Simulation summary

AuCo2 (space group P63/mmc), at 6 GPa | DFT-PBEsol | lattice parameter a: 4.172 Å | c lattice constant: 5.021 Å | volumetric mass density: 13.81 g cm⁻³ | mean NN distance: 2.443 Å
CaSb2Zn2 (space group P-3m1), at 1 GPa | DFT-r2SCAN | lattice parameter a: 4.420 Å | c lattice constant: 7.409 Å | volumetric mass density: 5.490 g cm⁻³ | mean NN distance: 2.779 Å | distance from antimony to the closest atom in its first coordination shell: 2.677 Å | longest Sb–X distance (X = first-shell neighbor): 2.776 Å; vs measured: CaSb2Zn2 (trigonal CaAl2Si2 type, P-3m1) at ambient pressure: a = 4.434, c = 7.449 Å (173 K, single crystal x-ray diffraction)
MgSnO2 (space group Imma), at 4 GPa | PBE+D3(BJ) | lattice parameter a: 5.474 Å | b: 5.533 Å | c lattice constant: 7.889 Å | volumetric mass density: 4.865 g cm⁻³ | mean NN distance: 2.044 Å | distance from magnesium to the closest atom in its first coordination shell: 1.993 Å
AlInO6Zn3 (space group R3m) | DFT-PBEsol | lattice parameter a: 3.298 Å | c lattice constant: 41.71 Å | volumetric mass density: 5.501 g cm⁻³ | mean NN distance: 1.976 Å | distance from oxygen to the closest atom in its first coordination shell: 1.922 Å | longest O–X distance (X = first-shell neighbor): 2.172 Å
Br3Cl3Cs2Pb2 (space group Pmm2) | DFT-PBEsol | lattice parameter a: 5.744 Å | b: 8.089 Å | c lattice constant: 8.191 Å | volumetric mass density: 4.478 g cm⁻³ | mean NN distance: 3.026 Å
rutile TiO2 (space group P42/mnm), -1.2% uniaxial strain along [001] | DFT-PBE | lattice parameter a: 4.666 Å | c lattice constant: 2.932 Å | volumetric mass density: 4.155 g cm⁻³ | mean NN distance: 1.951 Å | distance from oxygen to the closest atom in its first coordination shell: 1.951 Å | longest O–X distance (X = first-shell neighbor): 2.011 Å; vs measured: unstrained TiO2 (rutile, P42/mnm): a = 4.592 Å (ceramic, XRD), density 4.25 g/cm³
AlIn (space group P4/mmm) | DFT-PBE | lattice parameter a: 3.262 Å | c lattice constant: 4.169 Å | volumetric mass density: 5.307 g cm⁻³ | mean NN distance: 3.109 Å
EuIn2Si2 (space group P4mm) | DFT-PBEsol | lattice parameter a: 4.378 Å | c lattice constant: 7.120 Å | volumetric mass density: 5.328 g cm⁻³ | mean NN distance: 2.790 Å | distance from silicon to the closest atom in its first coordination shell: 2.681 Å | longest Si–X distance (X = first-shell neighbor): 3.167 Å